Simulation summary

We ran PET-OMat-S (machine-learned potential) on NiSe2 (nickel diselenide) (C2/m) and found that its volume is 18.1 Å³/atom. Measurements on NiSe2 (Pa-3) find a volume of 17.67 Å³/atom (diffraction).
We ran r²SCAN on Ti2FeIr2PdZnGa (I212121) (-1.2% [100] uniaxial strain) and found that its net magnetic moment is 0.06 μB/atom.
We ran HSE on Ti3Pt4Bi4 (I-42m) ((100) biaxial strain, ε = +1%) and found that its lattice constant c is 12.47 Å, its density is 11.72 g/cm³, its mean distance to the nearest neighbour is 2.669 Å, its shortest distance from Pt to its first shell of neighbours is 2.603 Å, its longest distance from Pt to its first shell of neighbours is 2.782 Å and its strain normal to the (100) plane is -1.205 %.
We ran HSE06+D3(BJ) on SbAs (antimony arsenide) (C2/c) (remark: doubtful: the cells may differ in a second way, such as a distortion that only some of them made, so their differences needn't come from the stated change) and found that its density of states within about 0.4 eV of the Fermi level is 0.111 states/eV per atom.
We ran HISS on φ-AgIn2 (I4/mcm) (-1.5% [001] uniaxial strain) and found that its density of states within about 0.2 eV of the Fermi level is 0.290 states/eV per atom.
We ran WC on Be5Fe (F-43m) (+3% [001] uniaxial strain) and found that its net magnetic moment is 0.23 μB/atom.
We ran GGA-PBEsol on CrFe5Al2 (I4/mmm) (+2.4% uniaxial strain along [001]) and found that its lattice constant a is 3.903 Å, its lattice constant c is 11.59 Å, its density is 7.245 g/cm³, its mean distance to the nearest neighbour is 2.408 Å, its shortest distance from Al to its first shell of neighbours is 2.475 Å and its longest distance from Al to its first shell of neighbours is 2.902 Å.
We ran r2SCAN+rVV10 on HfZrS2Se2 (Cm) and found that its volume is 24.0 Å³/atom.
When ordered Mg0.5Cd0.25Zn0.25Te (P-4m2) is calculated with HSE, the lattice constant a is 4.521 Å, the lattice constant c is 12.86 Å, the density is 4.654 g/cm³ and the mean distance to the nearest neighbour is 2.756 Å.
We ran GGA-PBEsol on Cu2MnSnS4 (copper manganese tin sulfide) (Aem2) and found that its density of states within about 0.4 eV of the Fermi level is 0.377 states/eV per atom, its spin polarisation near the Fermi level is 13.74 % and its largest spin moment on one atom is 3.645 μB. In the lab, Cu2MnSnS4 (I-42m) shows an ordered moment of 4.28 μB (for Mn, at 2 K, by neutron diffraction, on a single crystal).
We ran r²SCAN on Cd2LaInSi (I4mm) (at the lattice parameters of Mg2LaInSi) and found that its mean distance to the nearest neighbour is 2.816 Å and its mean distance from the Cd site to its 8 nearest neighbours is 2.981 Å.
When Mn5Co6Si (Immm) is calculated with GGA-PBEsol, the net magnetic moment is 1.74 μB/atom.
When VWSi2C4 (P3m1) (at the lattice parameters of NbWSi2C4) is calculated with r2SCAN-L, the density of states within about 0.2 eV of the Fermi level is 0.334 states/eV per atom.
When Pb2SeTe (P3m1) is calculated with HSE, the calculated band gap is 1.48 eV. As measured, PbSe0.5Te0.5 (alloy, Fm-3m) has a band gap of 0.3 eV (300 K, optical gap).
When Nb2RuPd3Si4 (P-4m2) (15 GPa) is calculated with GGA-PBEsol, the reflectance at 589 nm is 55.81 %, the refractive index at 589 nm is 3.946, the extinction coefficient at 589 nm is 3.355, the refractive index at 193 nm is 1.955 and the extinction coefficient at 193 nm is 2.140.
When monoclinic Nb12WO33 is calculated with r2SCAN+SOC, the calculated smallest direct gap is 2.705 eV.
We ran GGA-PBEsol on ordered Sn0.5Ge1.5C5 (R3m) and found that its volume is 9.6 Å³/atom.
When Ca2Pd3AgGa4 (P-4m2) (-0.5% biaxial strain in the (001) plane) is calculated with r²SCAN, the lattice constant a is 4.170 Å, the lattice constant c is 10.98 Å, the density is 6.837 g/cm³, the mean distance to the nearest neighbour is 2.662 Å, the shortest distance from Ga to its first shell of neighbours is 2.498 Å and the longest distance from Ga to its first shell of neighbours is 2.577 Å.
We ran PET-OMat-S (machine-learned potential) on CoIrF6 (P-3) and found that its volume is 13.0 Å³/atom.
We ran HSE on SrYMg4Pt2 (Amm2) and found that its lowest optical phonon at the zone centre (negative if imaginary) is 55.74 cm⁻¹.
When YPtSn (F-43m) is calculated with LDA, the formation energy is -1.07 eV/atom.
When V4ZrS10 (P-3m1) (-3% biaxial strain in the (0001) plane) is calculated with LDA, the net magnetic moment is 0.00 μB/atom.
We ran HSEsol on AgCo4Ni3 (P3m1) (remark: doubtful: the run may have ended in a false, metastable or unconverged electronic or spin state) and found that its density of states within about 0.2 eV of the Fermi level is 0.258 states/eV per atom, its spin polarisation near the Fermi level is -18.65 % and its largest spin moment on one atom is 2.149 μB.
We ran SevenNet-0+D3(BJ) (machine-learned potential) on RbLi3S2 (C2/m) and found that its lowest optical phonon at the zone centre (negative if imaginary) is 53.35 cm⁻¹.